DFT results

Calculations on SnF2 in P41212 (+1.6% uniaxial strain along [100]) with PET-OMat-S (machine-learned potential) (remark: without LO-TO splitting) yield a highest phonon wavenumber at q = 0 (without LO–TO splitting) of 407 cm⁻¹.
With PET-OMat-S (machine-learned potential), we obtain for IrCoNiPdSi8 in R3m a formation enthalpy of -0.4 eV atom⁻¹.
With PBE+U, we obtain for Eu3CrC3 in P63/m a net spin moment of 3.0 Bohr magnetons per atom.
With PBE0@PBE, we obtain for LaBi2O4Cl in P4/mmm a calculated direct gap Eg,dir of 3.418 eV. In experiments on LaBi2O4Cl (P21/c), the band gap is 2.79 eV (powder, optical absorption edge).
Calculations on InGaSeTe in R3m (biaxial ε∥ = +1%, (0001) plane) with LDA yield a calculated band gap of 0.2 eV.
With PBE+U, we obtain for PbFeTaO5 in C2/c a mean atomic volume of 15 A^3/atom.
Calculations on LiAuSb in P4222 with r²SCAN yield a theoretical density of 8.018 g/cm³, a mean NN distance of 2.786 Å, an a-axis lattice constant of 6.379 Å and a c of 6.630 Å.
With rigid-ion Morse (force field), we obtain for ordered Mg0.25Zn0.75O in P3m1 (+0.8% [1-100] uniaxial strain) a total energy per atom referenced to zero strain of 0.229 meV/atom and a uniaxial stress σ (positive in tension) of 0.783 GPa.
Calculations on Sn2ZrS6 in P-3m1 with RPBE yield a calculated band gap of 1.0 eV.
With rSCAN, we obtain for MoCSi in I4mm (biaxial ε∥ = +3%, (001) plane) a DOS near EF (about ±0.2 eV) of 0.676 states/eV per atom and an average Fermi velocity of 4.185 10⁵ m/s.
With MACE-MPA-0 (machine-learned potential), we obtain for InAgO in Cmme a formation enthalpy of -0.4 eV atom⁻¹.
With BLYP, we obtain for Ba2SnMnO6 in P4/mmm (remark: not the ground state) a DOS(EF) of 0.161 states/eV per atom, a degree of spin polarisation around EF of 99.94 % and a max. atomic spin moment ms of 2.676 Bohr magnetons.
With PBE+D3(BJ), we obtain for Sb in Im-3m a mean atomic volume of 26 A^3/atom. In experiments on Sb (R-3m), the volume is 30.21 Å³/atom (299 K, diffraction).
With GGA-PBE, we obtain for Hf4Co7Ge6 in Im-3m a DOS near EF (about ±0.4 eV) of 0.459 states/eV per atom.
Calculations on InGaAlP3 in P3m1 (+2.25% biaxial strain in the (11-20) plane, other dimensions held) with HSE06@PBE yield a calculated direct gap Eg,dir of 1.722 eV.
With optB88-vdW, we obtain for ordered AlP0.5Sb0.5 in P4/mmm a DOS near EF (about ±0.2 eV) of 0.558 states/eV per atom.